MACE-MPA-0 (machine-learned potential) gives Be1 Hg2 Se2 Te1 in P3m1 an elastic constant C44 of 13.92 GPa, a Poisson's ratio (Hill average) of 0.337, a longitudinal speed of sound in a polycrystal of 3.181 km/s, a transverse speed of sound in a polycrystal of 1.578 km/s and an elastic Debye temperature of 174.1 K.
OFR2 gives Ni3 V1 in P6₃/mmc a computed band gap of 0.00 eV.
HSE06 gives Ce1 O1 P1 Pt1 in P4/nmm (at 16 GPa) a computed band gap of 0.00 eV.
PET-MAD-S 1.6 (machine-learned potential) predicts that Ge4 Nb2 Ti1 Zr3 in Amm2 has an energy of formation of -0.78 eV/atom.
SevenNet-l3i5 (machine-learned potential) predicts that Cu16 Rh4 Ta3 Ti1 in P4̄3m (at 6 GPa) has a volume of 12.5 Å³/atom.
r2SCAN gives Au1 Ba6 In1 in I4/mmm an energy of formation of -0.33 eV/atom.
PBEsol predicts that KLiNb2S6 in R3 has a hole mass (harmonic mean over directions) of 0.658 m_e, a shear modulus (Hill average) of 11.93 GPa, a Young's modulus (Hill average) of 30.64 GPa, an elastic constant C11 of 68.31 GPa and an elastic constant C12 of 18.20 GPa.
HSE06 predicts that Sr2GeS4 in P21/m has an energy of formation of -1.53 eV/atom.
N12 predicts that Co1 H4 K2 O10 Te2 in P1̄ has an energy of formation of -1.09 eV/atom.
HSE06 predicts that Ca1 Ga1 Pt2 Y1 in Imm2 has an energy of formation of -1.13 eV/atom.
mBEEF gives CoPtNiSi3 in Pmm2 a volume of 13.2 Å³/atom.
PBEsol predicts that LiRhSi2O6 in R3 has a volume of 8.4 Å³/atom.
PBEsol gives nitinol (TiNi) in P4/nmm a density of states within about 0.2 eV of the Fermi level of 1.234 states/eV per atom and a mean Fermi velocity of 2.208 10⁵ m/s.
LAK predicts that CeN in Fm-3m (+1% biaxial strain in the (111) plane) has a volume of 16.8 Å³/atom. When unstrained CeN (Fm-3m) is measured, the volume is 15.73 Å³/atom (diffraction).
r2SCAN gives Al1 Au8 Zn2 in C2/m (-3% biaxial strain in the (100) plane) a lattice constant a of 15.12 Å, a lattice constant b of 4.005 Å, a lattice constant c of 6.233 Å, a density of 15.72 g/cm³, a mean distance to the nearest neighbour of 2.654 Å and a shortest distance from Al to its first shell of neighbours of 2.623 Å.
PBEsol predicts that FeCo8 in I4/mmm has a volume of 10.5 Å³/atom.